DFT results

Task: estimate the DFT-r2SCAN result for tetragonal In3 O2 Y6 [I4/mmm].
Answer: volume per atom 24.6 Å³/atom

Task: estimate the r2SCAN+rVV10 result for orthorhombic In2 Se3 [Fddd].
Answer: volume per atom 25.9 Å³/atom
In experiments on In2 Se3 (R-3m), the volume is 27.85 Å³/atom (diffraction).